Computed values

formula	space group	system	method	remark	result	experimental value
Ru₂Ni₃Cu₂	R3m, no. 160	-	GGA-PBEsol	-	unit-cell parameter a 2.577 Å; c 42.86 Å; volumetric mass density 10.21 g/cm³; average nearest-neighbour interatomic distance 2.495 Å; shortest interatomic distance 2.449 Å	-
wurtzite-stannite Cu₂HgGeS₄	Pmn2₁, no. 31	Cd incorporated on the Hg sublattice, substitution level 1/4	HSE	-	theoretical maximum gap around the Fermi energy 1.336 eV; theoretical energy gap between occupied and unoccupied states 1.336 eV	undoped Cu2HgGeS4 (high-temperature orthorhombic, Pmn21): band gap 1.6 eV
ilmenite-type zinc metatitanate	-	As incorporated on the Zn sublattice, substitution level 1/8	r²SCAN	doubtful: it includes the strain energy of another functional's geometry	substitutional energy 3.74 eV	-
InAlSe₂ (110) surface	P1̄, no. 2	14.1 Å thick	vdW-DF3-opt1	doubtful: it includes the strain energy of another functional's geometry	surface formation energy 0.46 J/m^2	-
ZrSnS₂Te₂	Pm, no. 6	-	r²SCAN+D3(BJ)	-	mean density of states in a window of roughly ±0.2 eV centred on EF 0.256 states/eV per atom	-
Sr₂CaIn₂As₄ (010) surface	C2/m, no. 12	8.5 Å thick	WC	doubtful: it includes the strain energy of another functional's geometry	surface formation energy 0.79 J/m^2	-
calcium carbonate-IIIb (010) surface	-	12.1 Å thick	HSE	-	theoretical band-gap energy 6.38 eV	-
Au₃Cu₂	I4/mmm, no. 139	Li incorporated on the Cu sublattice, substitution level 1/10	r²SCAN	-	mean density of states in a window of roughly ±0.4 eV centred on EF 0.247 states/eV per atom	-
CaMg2Cu2	C2/m	(001) surface, 10.0 Å film	rev-vdW-DF2	-	mean density of states in a window of roughly ±0.2 eV centred on EF 0.441 states/eV per atom	-
Ti₃CuPt₂	P4/mmm, no. 123	-	vdW-DF3-opt1	-	cell volume per atom 14.7 Å³/atom	-
WPt₅	Cmmm, no. 65	neutral missing W atom, supercell of 36 atoms, under platinum-rich conditions	GGA-PBEsol	-	formation energy 0.10 eV	-
Ta₄Mo₃Ir	Pmmm, no. 47	-	PET-OMat-S (machine-learned potential)	-	GH 88.99 GPa; polycrystalline Young's modulus (Hill) 237.1 GPa; VRH Poisson's ratio 0.332	-
Zr₄SnC₂Sb	P6̄m2, no. 187	-	GGA-PBEsol	without LO-TO splitting	highest-frequency Γ mode without LO–TO splitting 562 1/cm	-
BaSrGe₃ (001) surface	Cmcm, no. 63	10.5 Å thick	r²SCAN	-	surface formation energy 0.52 J/m^2	-
K₃BiAs₆Se₁₂	P3̄, no. 147	-	LDA	-	theoretical maximum gap around the Fermi energy 1.296 eV; theoretical energy gap between occupied and unoccupied states 1.296 eV	-
Sn₂Ge₂SeTe₃	R3m, no. 160	neutral Se on the Sn site (3-fold site), 32-atom cell, μi = μi(pure element)	MACE-MPA-0 (machine-learned potential)	-	formation energy 1.16 eV	-
ScNbFeGe₂	C2/m, no. 12	-	HISS+SOC	doubtful: the average over energy may be far from the value at the Fermi level itself, and can even change the other way	mean density of states in a window of roughly ±0.4 eV centred on EF 0.408 states/eV per atom	-
Ti₃VCN₃	R3m, no. 160	O incorporated on the N sublattice (site 2 of 3), substitution level 1/12	r²SCAN	-	substitutional energy -1.98 eV	-
PbCd₂Se₃	C2/c, no. 15	-	r²SCAN	-	cell volume per atom 25.1 Å³/atom	-
NiWO4	C2/m	-	PBEsol+SOC	-	largest on-site spin moment 1.544 μ_B; largest absolute orbital contribution to an atom's magnetic moment 0.174 μ_B	NiWO4 (P2/c): ordered moment 2.25 μB (for Ni, by neutron diffraction, on a single crystal)
Sr2Ca6Si3Ge	Pm	-	r²SCAN	-	CBM effective mass 0.25 m_0	-
YPd2Ge2	I4/mmm	(100) surface, 4.2 Å film	GGA-PBEsol	doubtful	mean density of states in a window of roughly ±0.2 eV centred on EF 0.611 states/eV per atom	-
Cr2Co5Ni	I4/mmm	-	r²SCAN	doubtful	cell volume per atom 11.4 Å³/atom	-
WIrO₆	Fm3̄m, no. 225	-	r²SCAN	-	unit-cell parameter a 7.532 Å	-